| Crystal | Symmetry | observed | Method | Remark | Formation energy [eV per atom] |
|---|---|---|---|---|---|
| W3Re | P4/mmm | - | PBEsol | - | 0.04 |
| lanthanum aluminum germanide (LaAlGe) | I41md | - | SevenNet-l3i5 (machine-learned potential) | - | -0.73 |
| InSb | P63/mmc | InSb (F-43m): formation enthalpy -31 kJ/mol, or -0.16 eV/atom (298 K, thermochemical tables) | PBEsol | - | 0.03 |
| cesium trichlorocobaltate(II) (CsCoCl3) | P63/mmc | - | PBE | - | -1.22 |
| trimanganese carbide (Mn3C) | Pnma | formation enthalpy -3.6 kcal/mol (298 K) | rSCAN | doubtful: it includes the strain energy of another functional's geometry | 0.18 |
| Sc2PCl3 | P4/mmm | - | MACE-MPA-0 (machine-learned potential) | - | -1.69 |
| Sc2Mn2N3Cl3 | P-6m2 | - | SevenNet-l3i5 (machine-learned potential) | - | -0.91 |
| magnesium silicon arsenide (MgSiAs2) | R-3m | - | PBEsol | - | -0.18 |
| Sc7InN8 | R-3m | - | PBE | - | -1.62 |
| TiHfCN | P4/mmm | - | LDA | - | -1.61 |
| LaFeAl2O6 | P4/mmm | - | r2SCAN | not the ground state | -2.73 |
| InAl3P2Sb2 | R3m | - | SevenNet-0 (machine-learned potential) | - | -0.28 |